First-principles data

Boltzmann equation in r²SCAN gives Ga2Sn2S5 (space group Pna21) a wave-like tunneling fraction of the lattice thermal conductivity at 300 K from the Boltzmann transport equation with r2SCAN of 13.98 %, a max-to-min anisotropy ratio of the phonon thermal conductivity at 300 K from r²SCAN BTE calculations of 1.23, a worst-direction phonon thermal conductivity k_ph at 300 K (Boltzmann transport, r2SCAN) of 1.31 W m-1 K-1, a mean relative phonon linewidth at 300 K (BTE, r2SCAN) of 2.21 %, a r2SCAN BTE lattice thermal conductivity at 300 K, averaged over x, y and z of 1.41 W m-1 K-1 and an average lattice thermal conductivity at 300 K for a grain size of 20 nm (r2SCAN) of 0.639 W m-1 K-1. r²SCAN+rVV10 predicts that the (100) surface of orthorhombic InS (space group Pnnm) has a surface energy σ of 0.65 J m⁻². anisotropic Eliashberg theory in r²SCAN gives Ti3GaN (space group Cmcm) a T_c (anisotropic Eliashberg, r2SCAN, any SOC correction included) of 0.3 K. r²SCAN+rVV10 predicts that HgCdO2 (space group C2/m, No. 12) has a formation energy of -0.90 eV per atom. r2SCAN gives AgCd2BS4 (space group Pmn21) (temperature: 300) a largest principal value of the r2SCAN BTE lattice thermal conductivity tensor at 300 K of 1.52 W m-1 K-1, an isotropic average of the lattice thermal conductivity tensor at 300 K without isotopic disorder (phonon Boltzmann equation, r2SCAN meta-GGA) of 1.46 W m-1 K-1, a fractional four-phonon contribution to the inverse lifetime of heat-carrying phonons at 300 K from Boltzmann transport theory at the r2SCAN level of 18.6 %, a r2SCAN BTE mean free path Λ_50 at 50% thermal conductivity accumulation at 300 K of 66.9 nm, a BTE-calculated LTC along the a axis at 300 K using r2SCAN of 1.52 W m-1 K-1 and a lattice thermal conductivity along the b axis at 300 K (BTE, r2SCAN) of 1.31 W m-1 K-1. r2SCAN gives Na3OI (space group Pm-3m, No. 221) a rigidity modulus of 24 GPa and an E-modulus of 58 GPa. r²SCANh gives In2SnO5 (space group Cmcm, No. 63) a formation energy of -1.80 eV per atom. r²SCAN, at 300 K with vibrations gives L10 NiCu (space group P4/mmm) a r2SCAN volume at 300 K including vibrational effects of 11.04 Å³/atom. r²SCAN+D4 gives Bi8Se3 (space group R-3m, No. 166) an avg. imaginary dielectric constant from band-to-band transitions (800–2500 nm) of 25.6. a fit to the RPA's screening (on r²SCAN's bands) predicts that K5AsS4Br2 (space group Amm2, No. 38) has an inverse screening radius of 1.18 Å⁻¹. r²SCAN+rVV10 gives corundum-type indium sesquioxide (space group R-3c, No. 167) a compression modulus of 181 GPa. Experiment gives it a bulk modulus of 215.1 GPa (hexagonal). r2SCAN predicts that LiPdAl2 (space group Fm-3m, No. 225) has a total magnetic moment per atom of 0.00 μB per atom. r²SCAN+rVV10 predicts that Ca4SiP4 (space group P-43n, No. 218) has a rigidity modulus of 40 GPa and an E-modulus of 98 GPa. HSE06 predicts that TaNb2O6 (space group P21/c, No. 14) has a theoretical band gap of 1.07 eV. Boltzmann equation in PET-MAD, on a structure that the potential relaxed and DFT didn't gives ZrTe4 (space group P4/mcc, No. 124) (temperature: 300) a mean relative phonon linewidth at 300 K (BTE, machine-learning potential) of 1.55 %, a wave-like tunneling fraction of κ_L at 300 K from the Boltzmann transport equation with a machine learning potential of 1.49 %, a four-phonon scattering rate normalized to the total rate for heat-carrying phonons at 300 K (BTE with MLP force constants) of 5.4 % and a Λ_50 at 300 K (phonon BTE, MLIP) of 66.4 nm. PBEsol gives Ba4SI3 (space group P2/c, No. 13) (wavelength: 1550, thickness: 10) an a* value of 26, a b* of 45, a C* value in CIELAB colour space of 52, a solar-weighted absorptance of a planar surface of 50 %, a visible light transmittance of a film 10 nm thick of 87 % and a width of the hyperbolic energy window of 0.00 eV. r²SCAN+rVV10 gives Sr2In2SnS7 (space group P21/m, No. 11) a total magnetic moment per atom of 0.00 μB per atom. r2SCAN predicts that MgAl2SiN4 (space group Pmn21, No. 31) (temperature: 300) has a κ_L along c at 300 K (r2SCAN-BTE) of 107.67 W m-1 K-1. r2SCAN predicts that CdMn4Se8(311) surface (space group F-43m, No. 216) has a surface energy σ of 0.33 J m⁻². r2SCAN predicts that Ba2In2Se5 (space group Pbca) has a rigidity modulus of 16 GPa and an E-modulus of 40 GPa. r2SCAN gives Ca2Pd4In3 (space group C2/m) a total magnetic moment per atom of 0.00 μB per atom. r²SCAN, for the best-conducting or the mean polarisation predicts that La2YC6 (space group C2/m, No. 12) has a lowest plasmon energy ħω_p (highest-conductivity or averaged polarization) of 2.91 eV. r²SCAN's bands with HSE06's correction to the gap (with spin-orbit coupling) gives SrCaGe (space group Pnma, No. 62) (temperature: 300, carriers: electrons, doping: 19) a theoretical E_g (with SOC) of 0.86 eV. r2SCAN predicts that D022 VAl3 (space group I4/mmm) has a formation energy of -0.34 eV per atom. As measured, it has a formation enthalpy of -111 kJ/mol (at 298 K, by calorimetry). G0W0 from PBEsol gives FeB-type MnB (space group Pnma) a τ_e at 2 eV (G₀W₀, PBEsol starting point) of 3.8 fs, an electron λ_inel (2 eV, G₀W₀ on PBEsol) of 0.9 nm, an electron λ_inel (5 eV, G₀W₀ on PBEsol) of 0.4 nm, a τ_h at 2 eV (G₀W₀, PBEsol starting point) of 3.8 fs, a hole λ_inel (2 eV, G₀W₀ on PBEsol) of 0.9 nm and a PBEsol-based G₀W₀ electron inelastic mean free path ratio (majority over minority spin) at 2 eV of 5.8. r²SCAN+rVV10 predicts that Rb2InTe2 (space group P21/c, No. 14) has a formation energy of -0.95 eV per atom. Boltzmann equation in r²SCAN gives Cs2SiAs2 (space group Ibam, No. 72) a wave-like tunneling fraction of the lattice thermal conductivity at 300 K from the Boltzmann transport equation with r2SCAN of 6.00 %, a max-to-min anisotropy ratio of the phonon thermal conductivity at 300 K from r²SCAN BTE calculations of 5.48, a worst-direction phonon thermal conductivity k_ph at 300 K (Boltzmann transport, r2SCAN) of 0.40 W m-1 K-1, a mean relative phonon linewidth at 300 K (BTE, r2SCAN) of 3.00 % and an average lattice thermal conductivity at 300 K (r2SCAN) of 1 W m-1 K-1. r²SCAN+rVV10 gives Sc2TeI2 (space group R-3m) a ρ of 5.16 g/cm3, a decomposition energy (negative if stable) of 12 meV per atom, an atomisation energy per atom of 4.09 eV per atom and a density of states at the Fermi level of 0.52 per eV per atom. r2SCAN predicts that Ho5NiPb3 (space group P63/mcm, No. 193) has a compression modulus of 65 GPa. Boltzmann equation in r²SCAN+rVV10 gives CuInSiTe4 (space group I-4, No. 82) (temperature: 300) a r2SCAN BTE lattice thermal conductivity at 300 K, averaged over x, y and z of 3.98 W m-1 K-1, a worst-direction phonon thermal conductivity k_ph at 300 K (Boltzmann transport, r2SCAN) of 2.84 W m-1 K-1, a max-to-min anisotropy ratio of the phonon thermal conductivity at 300 K from r²SCAN BTE calculations of 1.61 and a mode-averaged phonon linewidth normalized by frequency at 300 K in r2SCAN with van der Waals corrections of 1.3 %. Meep, on r²SCAN gives Re2N (space group P63/mmc, No. 194) (gap: HSE06, wavelength: 365, period: 100, width: 30, height: 125) a wire-grid extinction ratio (ER) at λ = 365 nm of 43.8 dB and a TM transmittance of the wire-grid polarizer at 365 nm of 65 %. r²SCAN+U predicts that CuCd(AsO4)(OH) (space group Pnma) has a ρ of 5.58 g/cm3 and a decomposition energy (negative if stable) of -22 meV per atom.